DFT results

crystal & space group & method & result & expt. \\
\hline
GeLu$_{2}$O & P4/nmm, No. 129 & HSE06 & energy of formation -1.9 eV per atom & - \\
AlInSb$_{2}$ & I$\bar{4}$2d, No. 122 & HSEsol & net moment 0.0 μB per atom & - \\
B$_{2}$InTi$_{2}$ & P$\bar{6}$m2, No. 187 & PBE & net moment 0.0 μB per atom & - \\
Co$_{2}$F$_{6}$Li & P4$_{2}$nm, No. 102 & r²SCAN+U & largest altermagnetic splitting 0.24 eV; mean altermagnetic splitting 0.037 eV; lead of the best altermagnetic order over the best other 4.3 meV per magnetic atom & - \\
CaO$_{5}$Sr$_{4}$ & R$\bar{3}$m, No. 166 & HSE06 & computed least direct gap 4.99 eV; density 4.76 g/cm³; energy above competing phases 17 meV/atom & - \\
inverse spinel In$_{2}$MgS$_{4}$ & Imma, No. 74 & PBE & volume 22 Å³ per atom & In2MgS4 (Fd-3m): volume = 21.80 Å³/atom (diffraction) \\
Fe$_{2}$O$_{5}$V & C2/c, No. 15 & PBE+U & density 3.96 g/cm³ & - \\
CsRbTe3 & Cmc21 & HSE06 & computed least direct gap 1.15 eV & - \\